Computed values

boron carbide (B13C2), -0.75% biaxial strain in the (10-10) plane by DFT-PBE -> volume 7.4 Å³/atom
orthorhombic C4CrMoW2 (space group Pmm2), Pmm2 order with 67% unlike pairs by PET-OMat-S (machine-learned potential) -> volume 10.0 Å³/atom
GaAlBN3 (space group Cm), at 8 GPa by r2SCAN+D3(BJ) -> volume 8.9 Å³/atom
tetragonal MoO12Se3 (space group P4) by DFT (r2SCAN) -> volume 13.2 Å³/atom
MgZnSe2 (space group P-4m2) by optB88-vdW -> volume 25.5 Å³/atom
wurtzite AsB, +1.2% biaxial strain in the (0001) plane by DFT-PBE -> volume 14.3 Å³/atom; vs measured: unstrained AsB (F-43m): volume = 13.63 Å³/atom (diffraction)
hexagonal Co6NbW (space group P-6m2), no spin by DFT-PBE -> volume 11.7 Å³/atom
trigonal ordered Mg0.5Zn0.5O (space group P-3m1), +1.2% uniaxial strain along [11-20] by DFT (r2SCAN) -> volume 9.6 Å³/atom
KGaSe2 (space group I-42d), +1.6% biaxial strain in the (001) plane by DFT-PBEsol -> volume 28.6 Å³/atom
InGa4P5 (space group R3m) by DFT-PBEsol -> volume 21.4 Å³/atom
tetragonal ordered Si0.5Ge0.25Sn0.25 (space group P-4m2), +0.5% biaxial strain in the (110) plane by DFT (LDA) -> volume 23.7 Å³/atom
trigonal As2GaIn2N (space group P3m1) by DFT-PBEsol -> volume 22.7 Å³/atom
orthorhombic GeSbScTe4 (space group Cccm) by DFT-PBE -> volume 31.1 Å³/atom
NaAlTe2 (space group I4/mcm), at 1 GPa by SevenNet-0 (machine-learned potential) -> volume 28.6 Å³/atom
trigonal AlGa2Sb3 (space group P3m1) by PET-OMat-S (machine-learned potential) -> volume 30.1 Å³/atom
orthorhombic tridymite (O2Si) (space group C2221), -1.2% biaxial strain in the (001) plane by non-SCC DFTB (tight binding) -> volume 13.6 Å³/atom; vs measured: unstrained O2Si (C2221): volume = 15.08 Å³/atom (diffraction)
ZnSiO3 (space group R32) by MACE-MPA-0 (machine-learned potential) -> volume 9.2 Å³/atom; vs measured: ZnSiO3 (C2/c): volume = 11.05 Å³/atom (diffraction)
trigonal B2NP (space group P-3m1) by GFN1-xTB (tight binding) -> volume 10.3 Å³/atom
orthorhombic NbRu3TaTi (space group Pmm2) by DFT (r2SCAN) -> volume 15.3 Å³/atom
tetragonal Al5CuNi3Ru (space group P4mm) by MACE-MPA-0 (machine-learned potential) -> volume 12.6 Å³/atom
Ba2LaSbO6 (space group R-3) by DFT (LDA) -> volume 15.5 Å³/atom
zincblende Si0.5Ge0.5 by DFT-PBE -> volume 22.1 Å³/atom
trigonal AlAs3GaIn (space group P3m1), -4.5% biaxial strain in the (0001) plane by DFT-PBE -> volume 23.9 Å³/atom
trigonal ordered HfS0.5Se1.5 (space group P3m1) by PBE+D3(BJ) -> volume 23.5 Å³/atom